DFT results

Formula; Symmetry; Functional; Formation energy per atom [eV/atom]; experimental value
monoclinic Na2CdSnS4; C2, monoclinic; LAK; -1.00; -
NaBaP3O9; P212121; HSEsol; -2.61; -
B1 rubidium chloride; -; DFT (PBE); -1.98; formation enthalpy -430.5 kJ/mol, or -2.231 eV/atom (298 K, thermochemical table)
β-gallium(II) sulfide; -; PET-OMATPES (a learned potential that was trained on r2SCAN), at its own relaxed structure and not DFT's; -0.76; formation enthalpy -210 kJ/mol (298 K, thermochemical tables)
Ruddlesden-Popper Sr2TiO4; I4/mmm; r2SCAN+D4; -3.39; formation enthalpy -2288 kJ/mol (298 K, Kubaschewski's thermochemical tables)
monoclinic dibismuth trimolybdenum dodecaoxide; P21/c, monoclinic; r2SCAN+rVV10; -1.95; -
rhombohedral lanthanum aluminate; R-3c, rhombohedral; B3LYP; -3.61; formation enthalpy -1801.6 kJ/mol (perovskite, 298 K)
fluorite-type lead fluoride; -; vdW-DF2; -2.66; formation enthalpy -2.3359 eV/atom (beta)
tetragonal dimanganese boride; -; PET-OMATPES (a learned potential that was trained on r2SCAN), at its own relaxed structure and not DFT's; -0.31; formation enthalpy -91.6 kJ/mol (tetragonal, 298 K)
tetragonal Sr2ZnSn2OS6; P-421m, tetragonal; optB86b-vdW; -1.30; -
cubic potassium zinc fluoride; -; SCAN; -2.83; -
tetragonal NdAlGe; I41md, tetragonal; MS2; -0.74; -